DFT results

We ran HSE06 on TaScN2 (P63/mmc, hexagonal) and found that its calculated direct gap E_g^dir is 0.33 eV. When Pb2Cs3I2Cl5 (I4/mmm, tetragonal) is calculated with HSE06, the calculated direct gap E_g^dir is 2.97 eV. When NbTe4Br (C2/c, monoclinic) is calculated with HSE06, the calculated direct gap E_g^dir is 0.87 eV. When BiTeCl (Pmmn, orthorhombic) is calculated with HSE06, the calculated direct gap E_g^dir is 1.03 eV. In the lab, BiTeCl (polar hexagonal layered, P63mc) shows a band gap of 0.7 eV (optical spectroscopy). We ran HSE06 on NaSbSe2 (Cc, monoclinic) and found that its calculated direct gap E_g^dir is 1.31 eV. Experiment gives NaSbSe2 (Fm-3m) a band gap of 1.3 eV (298 K, approximate). We ran HSE06 on AgSbI4 (P2/c, monoclinic) and found that its calculated direct gap E_g^dir is 2.24 eV. When CdPbS2 (R-3m, rhombohedral) is calculated with r2SCAN, the calculated direct gap E_g^dir is 1.52 eV. We ran HSE06 on pseudobrookite-type TiSc2O5 and found that its calculated direct gap E_g^dir is 5.01 eV.